DFT results

- Ga2Al2SbAs3 in R3m: PBE (remark: without LO-TO splitting) highest phonon wavenumber at q = 0 (without LO–TO splitting) 352 1/cm
- Cd3HgSe3Te in P3m1: HSE06 theoretical band gap 0.52 eV
- tetragonal CNZr₂ in P4/mmm: PBEsol density of states N(E) averaged over approximately E_F ± 0.2 eV 0.249 states/eV per atom, average band velocity magnitude at E_F 7.997 10⁵ m/s, G_VRH 184.5 GPa, E_VRH 445.5 GPa, c11 490.5 GPa, c12 162.2 GPa
- InSbSe₂Te, two-dimensional (2D) nanosheet, biaxial in-plane strain ε = +1%: PBEsol E_strained − E_unstrained 1.494 meV per atom, average in-plane stress σ_2D (+ tensile, − compressive) 0.836 N/m
- tetragonal O₄SrW in I4₁/a, at 6 gigapascals: PBE average volume per atom 14.1 A^3/atom
- hexagonal HfO₂ in P6₄22, at 1 gigapascals: HSE06@PBE (remark: doubtful: the cell's symmetry or starting geometry may have kept it from a lower structure) theoretical direct gap E_g,dir 6.100 eV; vs measured: HfO2 (phase not stated) at ambient pressure: smallest direct gap = 5.9 eV
- Si2N2O in Cmc21, -4.5% biaxial strain in the (001) plane, other dimensions held: PBE+D3(BJ) theoretical band gap 5.57 eV
- orthorhombic NiSi₂Zr in Pmn2₁, (001) in-plane biaxial strain of +1.6%, no out-of-plane cell relaxation: PBE average nearest-neighbor distance 2.491 Å, d_min(Si–first shell) 2.397 Å, first-shell Si bond distance (max.) 2.998 Å
- In3AlO6 in R3, +2.4% biaxial strain in the (0001) plane: HSE06@PBE theoretical band gap 2.75 eV
- cubic MgO₈Zn₄ in F4̄3m: MACE-MPA-0 (machine-learned potential) average volume per atom 12.3 A^3/atom
- Hf3SnO8 in P-4m2: GW (G0W0@PBE) theoretical direct gap E_g,dir 4.057 eV
- orthorhombic AsIn₃P₂ in Pmn2₁: GFN1-xTB (tight binding) G_VRH 20.90 GPa, E_VRH 56.39 GPa, Γ-point frequency of the computational cell's topmost phonon branch 348.2 1/cm, total energy with respect to the Pmm2-ordered phase 4.121 meV per atom, Poisson's ratio (Voigt–Reuss–Hill average) 0.349, H_V (empirical estimate) 3.155 GPa
- tetragonal Ba₂O₆SbV in P4/mmm: LDA total magnetic moment per atom 0.12 μ_B/atom
- In₄SSeTe₂, two-dimensional (2D) nanosheet: HSE06 (remark: doubtful: differences from other cells or methods may come from unequal k-meshes, smearings or other settings) conduction band minimum below the vacuum level 3.73 eV
- hexagonal ReS₄V in P6̄m2: PBE+D3(BJ) density of states N(E) averaged over approximately E_F ± 0.2 eV 0.896 states/eV per atom
- rhombohedral GeLi₂O₆W in R3̄, (101̄0) plane strained biaxially by +3.6%: PET-OMat-S (machine-learned potential) E_strained − E_unstrained 26.52 meV per atom, mean biaxial stress (tension positive) 11.41 GPa
- trigonal Sb₂SeTe in P3m1, same cell size and shape as Bi₂TeSe: PBE+D3(BJ) average nearest-neighbor distance 2.988 Å, first-shell ⟨d⟩ at the Sb site 3.004 Å
- cubic Laves phase Au₂Na, (001) plane strained biaxially by -0.5%: LDA average volume per atom 19.1 A^3/atom; vs measured: unstrained Au2Na (Fd-3m): volume = 20.16 Å³/atom (diffraction)
- tetragonal O₆RuSr₂Ti in I4/m, +3% strain along the [001] axis, no transverse cell relaxation: r²SCAN density of states N(E) averaged over approximately E_F ± 0.2 eV 0.223 states/eV per atom, spin polarisation near the Fermi level -100 %, largest single-site spin moment (m_max) 1.470 μB, E_strained − E_unstrained 9.869 meV per atom, σ (uniaxial, tension positive) 8.797 GPa
- trigonal In₄SSe₂Te in P3m1: PBE+D3(BJ) (remark: doubtful: the gap is so narrow that the bands may be inverted) hole effective mass m_h* harmonically averaged over directions 0.188 m_0
- CaCNi3 in Pm-3m: LDA ΔE_f -0.10 eV atom⁻¹
- monoclinic Al₂As₃Ga₄P₃ in Cm: PBEsol hole effective mass m_h* harmonically averaged over directions 0.223 m_0
- galena (PbS): PBEsol density ρ 7.759 g/cm³, average nearest-neighbor distance 2.947 Å, lattice parameter a 5.895 Å, average distance from the S site to its 6 nearest neighbors 2.947 Å; vs measured: density = 7.61 g/cm³ (298 K), a = 5.91 Å (rock-salt, 298 K)
- K2TaNbO6 in P4/mmm, +1% biaxial strain in the (001) plane: PET-OMat-S (machine-learned potential) E_strained − E_unstrained 3.418 meV per atom, mean biaxial stress (tension positive) 4.065 GPa
- TaW in Cmmm, +2.4% biaxial strain in the (001) plane, other dimensions held: PET-OMat-S (machine-learned potential) E_strained − E_unstrained 29.41 meV per atom, mean biaxial stress (tension positive) 10.96 GPa
- SSeW, two-dimensional (2D) nanosheet: PBEsol (remark: doubtful) conduction band minimum below the vacuum level 4.00 eV
- IrNi3Si4 in Pm, +0.75% biaxial strain in the (010) plane: PBEsol average volume per atom 12.5 A^3/atom
- cubic double perovskite Br₆Cs₂InSb, (111) plane strained biaxially by -3%: PBEsol lattice parameter a 11.48 Å, density ρ 4.327 g/cm³, average nearest-neighbor distance 3.029 Å, d_min(In–first shell) 2.953 Å, first-shell In bond distance (max.) 2.953 Å, lattice strain Δd/d_0 of the (111) planes 5.201 %
- GdNi2Si3 in P6/mmm: PET-OMat-S (machine-learned potential) average volume per atom 14.3 A^3/atom
- monoclinic HfTa₂Te₈Zr in P2/m, +1.2% [010] uniaxial strain: r2SCAN+D3(BJ) average volume per atom 28.9 A^3/atom
- cubic GaSiV₆ in Pm3̄, (001) plane strained biaxially by +3%: PBE average volume per atom 13.9 A^3/atom
- hexagonal BaInPt in P6̄m2: PBE lowest q = 0 optical phonon frequency ν_opt (minus sign if imaginary) 47.97 1/cm